| crystal | space group | case | functional | remark | result | experiment |
|---|---|---|---|---|---|---|
| Sr2FeO3H | Immm | - | HSE06 hybrid DFT | - | highest spin moment of any atom 3.979 μ_B | - |
| NiSr2O4 | I4/mmm, no. 139 | spins alternating (101) planes | HSE06 hybrid DFT | - | highest spin moment of any atom 0.645 μ_B | - |
| RhMgCa2O6 | R-3, no. 148 | -1.2% biaxial strain in the (0001) plane | r2SCAN meta-GGA | not the ground state | highest spin moment of any atom 1.477 μ_B; energy difference ΔE with respect to the unstrained lattice 3.419 meV atom⁻¹; average in-plane stress (σxx + σyy)/2 (tensile > 0) -3.718 GPa | - |
| NpO2F2 | R-3m | - | HSE06+D3(BJ) | - | highest spin moment of any atom 0.763 μ_B | - |
| MnS6F2 | C2/m, no. 12 | -2.4% biaxial strain in the (010) plane | M11 | - | highest spin moment of any atom 4.780 μ_B | - |
| NiLi2Br5 | Cm, no. 8 | -0.8% biaxial strain in the (010) plane | r2SCAN meta-GGA | - | highest spin moment of any atom 0.715 μ_B | - |
| C4H12Br4CuN2 | C2/c, no. 15 | at 9 GPa | r2SCAN+D3(BJ) | - | highest spin moment of any atom 0.472 μ_B | - |
| C30H15IN9 | P1, no. 1 | at 4 GPa | HSE06+D3(BJ) | doubtful: a missing or small moment may come from starting with too little spin, or none | highest spin moment of any atom 0.000 μ_B | - |
| MnCN2 (manganese carbodiimide) | R-3m, no. 166 | - | DFT (PBEsol) | - | highest spin moment of any atom 4.218 μ_B | - |
| HgAgCr4Se8 | F-43m, no. 216 | spins parallel | r2SCAN meta-GGA | - | highest spin moment of any atom 2.928 μ_B | - |
| MnCuNaSe2 | Cm, no. 8 | +1.6% biaxial strain in the (001) plane | N12 | - | highest spin moment of any atom 3.954 μ_B | - |
| Mn2Pb2STe3 | C2/m, no. 12 | on the lattice of Pb2Cd2STe3 | DFT (PBEsol) | - | highest spin moment of any atom 4.217 μ_B | - |
| CoPt2Pd | P4/mmm | spins up-up-down-down | DFT (PBEsol) | - | highest spin moment of any atom 1.804 μ_B; electronic density of states near the Fermi level (within about 0.4 eV) 1.413 states/eV per atom | - |
| double perovskite RuLa2LiO6 | - | - | TM | - | highest spin moment of any atom 1.922 μ_B; median optical transition energy E_med 6.067 eV | ordered moment = 2.2 μB (powder, for Ru, neutron diffraction) |
| NiLiK2F6 | Fm-3m, no. 225 | - | r2SCAN meta-GGA | - | highest spin moment of any atom 2.140 μ_B | - |
| Sm3LaN4 | Pm-3m, no. 221 | - | HSE06 hybrid DFT | - | highest spin moment of any atom 4.970 μ_B | - |